First-principles data

TlNaTeBr4Cl2 (C2), on the lattice of KNaTeBr4Cl2 by HSE12 (remark: without LO-TO splitting) → highest Γ-point phonon frequency 254 cm-1
Ge1 Hf1 Se4 (No. 88), [100] axis strained uniaxially by +1.2% by r²SCAN (remark: without LO-TO splitting) → highest Γ-point phonon frequency 250 cm-1
nickel diarsenide (No. 15) by r²SCAN (remark: without LO-TO splitting) → highest Γ-point phonon frequency 318 cm-1
InGaPSb (P21/m) by r²SCAN (remark: without LO-TO splitting) → highest Γ-point phonon frequency 325 cm-1
Ga1 Hg1 S1 Se1 (No. 160) by r²SCAN+D3(BJ) (remark: without LO-TO splitting) → highest Γ-point phonon frequency 302 cm-1
cesium scandium aluminum telluride (Cs2ScAlTe4) (No. 5), +1% biaxial strain parallel to (001) by r²SCAN (remark: without LO-TO splitting) → highest Γ-point phonon frequency 339 cm-1
chalcopyrite copper thiogallate, [110] axis strained uniaxially by -3% by PBEsol (remark: without LO-TO splitting) → highest Γ-point phonon frequency 364 cm-1; vs experimental value: unstrained CuGaS2 (chalcopyrite, I-42d): highest zone-centre phonon 372 cm⁻¹ (Raman spectroscopy)
InGa6P7 (R3m), at 4 GPa by PBEsol (remark: without LO-TO splitting) → highest Γ-point phonon frequency 406 cm-1